Computed values

Task: estimate the PET-OMat-S (machine-learned potential) result for InAlO3 (P63/mmc) (remark: without LO-TO splitting).
Answer: ω_max(Γ) 743 cm⁻¹

Task: estimate the PBEsol result for tetragonal LaO4ScSr (I4mm) (remark: without LO-TO splitting).
Answer: ω_max(Γ) 628 cm⁻¹

Task: estimate the r2SCAN+SOC result for cubic cesium hexabromostannate (Fm-3m) (in the Cs2SnI6 lattice) (remark: without LO-TO splitting).
Answer: ω_max(Γ) 199 cm⁻¹

Task: estimate the PET-OMAD-S (machine-learned potential) result for hexagonal AlSn (P-6m2) (uniaxial strain ∥ [0001]: -1.5%) (remark: without LO-TO splitting).
Answer: ω_max(Γ) 231 cm⁻¹

Q: What does PBE give for rock-salt HfN (Fm-3m) (at 6 GPa) (remark: without LO-TO splitting)?
A: The ω_max(Γ) is 510 cm⁻¹.

Task: estimate the PBE result for tetragonal Ag2BrF (P4/nmm) (remark: doubtful; without LO-TO splitting).
Answer: ω_max(Γ) 343 cm⁻¹

Q: What does PET-OMAD-S+D3(BJ) (machine-learned potential) give for zinc-blende CdTe (F-43m) (-1% uniaxial strain along [111]) (remark: without LO-TO splitting)?
A: The ω_max(Γ) is 155 cm⁻¹.
In experiments on unstrained CdTe (F-43m), the highest zone-centre phonon is 141 cm⁻¹ (Raman scattering).

Q: What does PBE give for ReO3-type tungsten(VI) oxide (uniaxial strain ∥ [110]: -1%) (remark: without LO-TO splitting)?
A: The ω_max(Γ) is 585 cm⁻¹.

Q: What does PET-OMAD-S (machine-learned potential) give for rhombohedral ordered AlP0.6As0.4 (R3m) (remark: without LO-TO splitting)?
A: The ω_max(Γ) is 450 cm⁻¹.

Task: estimate the EAM (force field) result for Ni (P63/mmc) (remark: without LO-TO splitting).
Answer: ω_max(Γ) 316 cm⁻¹

Q: What does PBE give for cubic FeSbTa (F-43m) (in the VFeSb lattice) (remark: without LO-TO splitting)?
A: The ω_max(Γ) is 311 cm⁻¹.

Task: estimate the r2SCAN+D3(BJ) result for trigonal sulfur (P3_121) (remark: without LO-TO splitting).
Answer: ω_max(Γ) 483 cm⁻¹
In the lab, S (orthorhombic (rhombic), Fddd) shows a highest zone-centre phonon of 477 cm⁻¹ (100 K, Raman-active Ag internal mode, Raman scattering).

Q: What does PBEsol give for rhombohedral AlGaPSb (R3m) ((10-10) plane strained biaxially by +3%, remaining dimensions unchanged) (remark: without LO-TO splitting)?
A: The ω_max(Γ) is 356 cm⁻¹.

Task: estimate the PET-OMat-S (machine-learned potential) result for tetragonal ClFSn (P4/nmm) (remark: without LO-TO splitting).
Answer: ω_max(Γ) 275 cm⁻¹

Task: estimate the revPBE result for trigonal Al2Ru (P-3m1) (remark: without LO-TO splitting).
Answer: ω_max(Γ) 343 cm⁻¹

Q: What does PET-OMat-S (machine-learned potential) give for monoclinic Al3Ga3N4Sb2 (Cm) (remark: without LO-TO splitting)?
A: The ω_max(Γ) is 627 cm⁻¹.

Q: What does r2SCAN give for CuAu-type copper indium diselenide (uniaxial strain ∥ [001]: +3%) (remark: without LO-TO splitting)?
A: The ω_max(Γ) is 210 cm⁻¹.
In the lab, unstrained CuInSe2 (I-42d) shows a highest zone-centre phonon of 212 cm⁻¹ (unpolarised far-infrared reflectivity).

Task: estimate the SevenNet-l3i5 (machine-learned potential) result for Ag2GaAlO4 (P-3m1) (remark: without LO-TO splitting).
Answer: ω_max(Γ) 676 cm⁻¹

Task: estimate the PBE result for a sheet of InI (+1% uniaxial strain in its plane, at right angles to a shortest lattice vector, other dimensions held) (remark: without LO-TO splitting).
Answer: ω_max(Γ) 102 cm⁻¹

Q: What does PBEsol give for cubic Au3Y (Pm-3m) (remark: without LO-TO splitting)?
A: The ω_max(Γ) is 151 cm⁻¹.

Q: What does r2SCAN give for cubic Ac2SnZn (Fm-3m) (under biaxial strain of -0.5% in the (001) plane) (remark: without LO-TO splitting)?
A: The ω_max(Γ) is 112 cm⁻¹.

Task: estimate the SevenNet-0 (machine-learned potential) result for tetragonal ordered Mg0.5Zn0.5Se (P-4m2) (remark: without LO-TO splitting).
Answer: ω_max(Γ) 265 cm⁻¹

Task: estimate the SevenNet-0 (machine-learned potential) result for tetragonal BaO6SrZr2 (I-42m) (remark: without LO-TO splitting).
Answer: ω_max(Γ) 768 cm⁻¹

Q: What does PBE+D3(BJ) give for trigonal zirconium ditelluride (P-3m1) (remark: without LO-TO splitting)?
A: The ω_max(Γ) is 224 cm⁻¹.